Crystal	Space group	System	Method	Remark	Result	measured
GaAlSc2N4	P4/mmm, tetragonal	-	PBE0	-	calculated width of the largest electronic gap close to E_F 1.994 eV; calculated electronic gap between occupied and empty levels 1.994 eV	-
Al3NP2	C222	neutral N-on-P antisite (site 1 of 3), 24-atom cell	HSE06	-	calculated width of the largest electronic gap close to E_F 0.766 eV; calculated electronic gap between occupied and empty levels 0.766 eV	-
Al3PAsSb	Cm, monoclinic	-	HSE06	-	calculated width of the largest electronic gap close to E_F 1.499 eV; calculated electronic gap between occupied and empty levels 1.499 eV	-
Al6In3CN8	P1, triclinic	intermediate pair	r2SCAN	-	calculated width of the largest electronic gap close to E_F 1.685 eV; calculated electronic gap between occupied and empty levels 0.000 eV	-
ScSbSeTe2	-	neutral Se_Sb defect in a sheet, supercell of 35 atoms	PBE	-	calculated width of the largest electronic gap close to E_F 0.654 eV; calculated electronic gap between occupied and empty levels 0.000 eV	-
zinc-blende aluminium nitride	-	neutral V_Al defect, supercell of 32 atoms	HSE06@PBE	-	calculated width of the largest electronic gap close to E_F 2.362 eV; calculated electronic gap between occupied and empty levels 1.230 eV; M_tot per cell 3 Bohr magnetons; largest atomic spin magnetic moment 0.223 Bohr magnetons	undoped AlN (zinc blende, F-43m): band gap = 5.34 eV (indirect)
NbTaLiNaO6	R3, rhombohedral	Ni_Li defect, site fraction 1/4	PBEsol	-	calculated width of the largest electronic gap close to E_F 0.812 eV; calculated electronic gap between occupied and empty levels 0.000 eV	-
beta-MgCl2	P-3m1	-	PBE+D3(BJ)	-	calculated width of the largest electronic gap close to E_F 5.545 eV; calculated electronic gap between occupied and empty levels 5.545 eV	MgCl2 (R-3m): band gap = 7.5 eV (estimated from Cl K X-ray emission and absorption spectra)
ordered Si0.875Ge0.125	Cm, monoclinic	neutral V_Si defect (site 5 of 7), supercell of 32 atoms	HSE06@PBE	doubtful: the cell, or its vacuum, may be too small for this result	calculated width of the largest electronic gap close to E_F 0.566 eV; calculated electronic gap between occupied and empty levels 0.566 eV	-
ordered LiCl0.8Br0.2	I4/mmm, tetragonal	-	PBEsol	-	calculated width of the largest electronic gap close to E_F 5.693 eV; calculated electronic gap between occupied and empty levels 5.693 eV	-
B2AlP2Sb	P3m1, trigonal	Ge_Sb defect, site fraction 1/4	r2SCAN+D3(BJ)	-	calculated width of the largest electronic gap close to E_F 0.473 eV; calculated electronic gap between occupied and empty levels 0.000 eV	-
GaIn2P3	Imm2, orthorhombic	neutral V_Ga defect, supercell of 30 atoms	r2SCAN	-	calculated width of the largest electronic gap close to E_F 1.317 eV; calculated electronic gap between occupied and empty levels 0.000 eV	-
Ga5PAs4	Cm	neutral P-on-As antisite (site 4 of 4), 30-atom cell	PBEsol	-	calculated width of the largest electronic gap close to E_F 0.642 eV; calculated electronic gap between occupied and empty levels 0.642 eV	undoped GaP0.2As0.8 (alloy, F-43m): band gap = 1.65 eV (300 K, direct, electroreflectance)
chalcopyrite lithium indium ditelluride	I-42d, tetragonal	neutral Li_In defect, supercell of 32 atoms	PBEsol	-	calculated width of the largest electronic gap close to E_F 1.462 eV; calculated electronic gap between occupied and empty levels 0.000 eV	undoped LiInTe2 (chalcopyrite, I-42d): band gap = 1.46 eV
Al4InP3As2	Cm, monoclinic	neutral V_P defect (next to 3 Al and 1 In), supercell of 30 atoms	PBE0	-	calculated width of the largest electronic gap close to E_F 0.337 eV; calculated electronic gap between occupied and empty levels 0.000 eV; M_tot per cell 1 Bohr magnetons; largest atomic spin magnetic moment 0.088 Bohr magnetons	-
WSSe	P-6m2, hexagonal	neutral V_S defect (site 2 of 2), supercell of 36 atoms	GFN1-xTB (tight binding)	-	calculated width of the largest electronic gap close to E_F 0.503 eV; calculated electronic gap between occupied and empty levels 0.503 eV	WSSe (P3m1): optical gap = 1.9 eV (film, 1 layer, 0 K, photoluminescence)
Ga4InAlP4As2	Cm, monoclinic	-	PBE	-	calculated width of the largest electronic gap close to E_F 1.236 eV; calculated electronic gap between occupied and empty levels 1.236 eV	-
cadmium(II) telluride (CdTe)	-	Sb_Te defect, site fraction 1/16	HSE06+D3(BJ)	-	calculated width of the largest electronic gap close to E_F 0.946 eV; calculated electronic gap between occupied and empty levels 0.000 eV; M_tot per cell 1 Bohr magnetons; largest atomic spin magnetic moment 0.160 Bohr magnetons	undoped CdTe (F-43m): band gap = 1.44 eV (298 K)
orthorhombic TiLiPO5	-	neutral V_Li defect, supercell of 32 atoms	optB86b-vdW+U	-	calculated width of the largest electronic gap close to E_F 4.004 eV; calculated electronic gap between occupied and empty levels 0.000 eV	-
ordered Sn0.125Si0.875C	Pm, monoclinic	-	PBEsol	-	calculated width of the largest electronic gap close to E_F 1.421 eV; calculated electronic gap between occupied and empty levels 1.421 eV	-
MoSSe	P6_3mc, hexagonal	-	TASK	-	calculated width of the largest electronic gap close to E_F 0.953 eV; calculated electronic gap between occupied and empty levels 0.953 eV	MoSSe (P3m1): optical gap = 1.78 eV (film, 1 layer, 0 K, photoluminescence of the neutral exciton)
ordered Sn0.2Si0.8C	Cm, monoclinic	B_C defect (site 5 of 5), site fraction 1/15	PW91	-	calculated width of the largest electronic gap close to E_F 1.087 eV; calculated electronic gap between occupied and empty levels 0.000 eV	-
CuAgNa2O4	Pm, monoclinic	neutral Cu_Ag defect, +0.5% biaxial strain in the (100) plane of the ordered structure, 32-atom supercell	PBE	doubtful	calculated width of the largest electronic gap close to E_F 0.308 eV; calculated electronic gap between occupied and empty levels 0.308 eV	-
zinc-blende ZnS	-	-	PBE0	-	calculated width of the largest electronic gap close to E_F 4.077 eV; calculated electronic gap between occupied and empty levels 4.077 eV	band gap = 3.68 eV (zinc blende, direct, bulk)